DFT results

Cs<sub>2</sub>Zn<sub>3</sub>S<sub>4</sub> (Ibam, #72)
functional: HSE06
calculated band gap: 3.99 eV

β-GaO(OH) (Pmn2<sub>1</sub>, #31)
functional: HSE06
calculated band gap: 5.17 eV
experimental value: GaO(OH) (Pnma): band gap = 5.27 eV (film)

CaRuZnH<sub>6</sub> (F-43m, #216)
functional: PBEsol
calculated band gap: 2.69 eV

YSc(PO<sub>4</sub>)<sub>2</sub> (I-4m2, #119)
functional: DD-r²SCANH with spin-orbit coupling
calculated band gap: 7.98 eV

NaTlBeF<sub>4</sub> (I-4, #82)
functional: DD-r²SCANH with spin-orbit coupling
calculated band gap: 8.21 eV

TlZnAsS<sub>3</sub> (Cmce, #64), start: r²SCAN
functional: GW (G₀W₀@r²SCAN)
calculated band gap: 2.91 eV

PbZrSi<sub>2</sub>O<sub>8</sub> (I-4, #82)
functional: HSE06
calculated band gap: 3.04 eV

Ba<sub>2</sub>P<sub>2</sub>Se<sub>6</sub> (P2<sub>1</sub>/c, #14)
functional: HSE06
calculated band gap: 3.13 eV